Computed values

Bi3Sc4Se (Cmmm) by r²SCAN+rVV10 => magnetization M 0.00 μB per atom
MnCu2Te3 (Fdd2) by r²SCAN => magnetization M 0.62 μB per atom
AuSi (Cmcm) by r²SCAN => cell volume per atom 22.0 Å³ per atom
Co2CrB4 (Immm) by r²SCAN => magnetization M 0.00 μB per atom
GaLuO3 (P63cm) by r²SCAN+rVV10 => shear modulus G 87 GPa, E-modulus 227 GPa
Ba3Bi5O12 (Ia-3d) by r²SCAN => magnetization M 0.00 μB per atom
SrNb8O14 (Pbam) by r²SCAN => cell volume per atom 12.3 Å³ per atom; vs observed: volume 12.34 Å³/atom (diffraction)
CdMg4Se5 (P3m1) by r²SCAN => mass per unit volume 3.76 g/cm³, formation energy with respect to competing phases 2 meV per atom, cohesive energy 3.39 eV atom⁻¹
CuY5Te4 (I4/m) by r²SCAN => formation energy per atom -1.29 eV atom⁻¹
Ca3SrO4 (Pm-3m) by r²SCAN, quasi-harmonic to first order => average linear CTE at 300 K (r2SCAN) 13.11 ppm/K, mean αL (r²SCAN, 300–1000 K) 14.3 ppm/K, thermodynamic Gruneisen parameter γth at T = 300 K from the r2SCAN meta-GGA 1.73, r2SCAN thermal pressure coefficient at 300 K 4.18 MPa/K
WLaBO6 (P21), gap: G0W0 by r²SCAN with the gap of G0W0 from r²SCAN, with independent particles => highest principal refractive index n_max (λ → ∞) 1.90, Wemple–DiDomenico oscillator energy 11.0 eV
Al2YGe2 (P-3m1), (10-11)-oriented surface by r²SCAN => surface energy γ 0.77 J/m²